DFT results

LiRhGa2 [Fm-3m] by DFT (PBEsol) (remark: doubtful: two programs disagree under PBEsol) → λ 0.742; vs measured: electron–phonon coupling constant = 0.52 (polycrystal, by McMillan's formula, inverted McMillan formula from Tc and the Debye temperature)
trigonal Ti$_3$VC$_2$Ge$_2$ [No. 156] by DFT (PBEsol) (remark: doubtful) → λ 0.438
orthorhombic Y$_2$AlSi$_3$ [No. 44] by DFT (r2SCAN) → λ 0.496, mean free path of electrons at room temperature 6.604 nm
monoclinic AlZn [No. 8] by DFT (r2SCAN) → λ 0.427, mean free path of electrons at room temperature 16.82 nm